First-principles data

We ran rev-vdW-DF2 on rhombohedral Sc2CBr2 (space group R-3m) and found that its magnetic moment is 0.0 μB per atom. In the lab, CaTiO3 (Pnma) shows a band gap of 3.6 eV (orthorhombic). When orthorhombic CaTiO3 (space group Pnma) is calculated with r²SCAN, the calculated band gap is 2.8 eV. When cubic Mn2GdH6 (space group F-43m) is calculated with r²SCAN, the highest vibration at Γ, without the longitudinal shift is 1740 cm⁻¹, the lowest optical vibration is 109 cm⁻¹ and the frequency of H in step with its own copies is 1149 cm⁻¹. When tetragonal sodium tetrathiotantalate (space group P-42_1c) is calculated with r2SCAN+rVV10, the volume is 23 Å³ per atom. When rhombohedral SnCd6Sc2C (space group R3m) is calculated with r²SCAN, the magnetic moment is 0.0 μB per atom. When β-silver orthovanadate is calculated with r²SCAN, the formation energy is -1.2 eV per atom. We ran DD-r2SCANH with spin-orbit coupling on monoclinic Rb2NO2I (space group Cm) and found that its excess of the least direct gap over the band gap by DD-r2SCANH is 0.10 eV. We ran r²SCAN on double perovskite HoBa2SbO6 (temperature: 300) and found that its lattice thermal conductivity in its best direction at 300 K by the Boltzmann equation in r2SCAN is 4.48 W/(m K), its mean lattice thermal conductivity with one isotope of each element at 300 K by the Boltzmann equation in r2SCAN is 4.49 W/(m K), its share of the heat-carrying phonons' scattering that is by four-phonon collisions at 300 K by the Boltzmann equation in r2SCAN is 24 % and its free path beyond which half of the heat is carried at 300 K by the Boltzmann equation in r2SCAN is 7.5 nm. We ran r²SCAN on rhombohedral CaSiH (space group R-3m) and found that its resistivity at 300 K of a square wire 8 nm wide in r2SCAN is 114.4 μΩ cm. When Ca3Ga4MoO12 (space group Ia-3) (gap: HSE06, wavelength: 589, thickness: 500) is calculated with r2SCAN with independent particles and HSE06's gap, where absorption reaches 1 per μm (remark: by direct transitions alone, 0.07 eV above the indirect gap), the photon energy at which absorption reaches 1 per μm is 3.32 eV. We ran r²SCAN on CuGa5Se8 (space group P-42m) and found that its density is 5.18 g/cm³, its energy above competing phases is 2 meV/atom and its cohesive energy is 3.40 eV/atom. We ran phonons alone in PBEsol, at 300 K on B32 ZnLi and found that its mean free path of electrons at 300 K is 12.0 nm. When rhombohedral barium nitride hydride (space group R-3m) is calculated with r2SCAN+rVV10, the density is 5.11 g/cm³ and the cohesive energy is 3.61 eV/atom. We ran r2SCAN+rVV10, averaged at 300 K on TcAlSi (space group C2/m) and found that its mean hole mass is 0.53 mₑ. When cubic TlAg2Ho (space group Fm-3m) is calculated with GGA-PBEsol, the volume is 21 Å³ per atom. Experiment gives ZnMoO4 (P-1) a formation enthalpy of -1139.7 kJ/mol. We ran r²SCAN on tetragonal zinc molybdate (space group I4_1md) and found that its formation energy is -1.9 eV per atom. When monoclinic Sn2In2Sr (space group C2/m) is calculated with r²SCAN, the magnetic moment is 0.0 μB per atom. We ran r²SCAN on orthorhombic HgSr2 (space group Pnma) (remark: the magnetic order is undecided) and found that its largest atomic moment is 0.06 μB, its magnetisation is 0.03 T, its size of the spin polarisation at Fermi level is 13 % and its lead of parallel spins over the best other order is 3 meV per magnetic atom. We ran an optimally tuned hybrid (PBE-based, with a spin-orbit correction) on orthorhombic CuPO2F2 (space group Cmcm) and found that its calculated excess of the least direct gap over the band gap, by the optimally tuned hybrid is 0.12 eV. When monoclinic LaSiP3 (space group P2_1/c) is calculated with HSE, the calculated band gap is 1.3 eV. We ran HSE06+D3 on rhombohedral InKS2 (space group R-3m) and found that its calculated least direct gap is 3.42 eV, its density is 3.98 g/cm³ and its energy above competing phases is -59 meV/atom. When hexagonal Pb2BO3F (space group P6_3/m) is calculated with r²SCAN, the static dielectric constant is 19. When tetragonal InTcHf2 (space group P4/mmm) is calculated with r2SCAN, harmonic, the lowest optical phonon at Γ (negative if imaginary) by r2SCAN is 92 cm⁻¹, the highest phonon at Γ without the LO shift by r2SCAN is 176 cm⁻¹, the lowest phonon among the waves that double the cell (negative if imaginary) by r2SCAN is 54 cm⁻¹, the most imaginary phonon (negative, or 0 if there is none) by r2SCAN is 0 cm⁻¹, the top of the phonon spectrum by r2SCAN is 227 cm⁻¹ and the mean phonon frequency by r2SCAN is 136 cm⁻¹. In the lab, Cd2Nb2O7 (cubic, Fd-3m) shows a density of 6.2 g/cm³. We ran r²SCAN on orthorhombic cadmium pyroniobate (space group Ima2) and found that its density is 6.16 g/cm³, its energy above competing phases is 11 meV/atom and its cohesive energy is 5.52 eV/atom. As measured, AgSbO3 (Fd-3m) has a volume of 13.44 Å³/atom (298 K, diffraction). We ran PET-MAD, anharmonic (SCPH), at 300 K, on a structure that the potential relaxed and DFT didn't on ilmenite silver antimonate (space group R-3) (temperature: 300) and found that its volume at 300 K by SCPH in a learned potential is 14.05 Å³ per atom. When tetragonal MgPo6Te2 (space group P4/nmm) is calculated with r²SCAN, the magnetic moment is 0.0 μB per atom. We ran r²SCAN on tetragonal IrZr2N2 (space group I4/mmm) (remark: the magnetic order is undecided) and found that its magnetic moment is 0.0 μB per atom. We ran GGA-PBE on LiMg2N (space group P63/mmc) and found that its magnetic moment is 0.0 μB per atom. When Ba2AsBr (space group R-3m) is calculated with r2SCAN+rVV10, the formation energy is -1.9 eV per atom. When NaLi3SiO4 (space group P42) is calculated with r²SCAN, the static dielectric constant is 9. We ran anisotropic Eliashberg theory in PBEsol on orthorhombic PbBa (space group Cmcm) and found that its superconducting temperature by anisotropic Eliashberg theory is 0.0 K. When RhCd2 (space group P4/mmm) is calculated with r²SCAN, the states at Fermi level is 0.299 per eV per atom.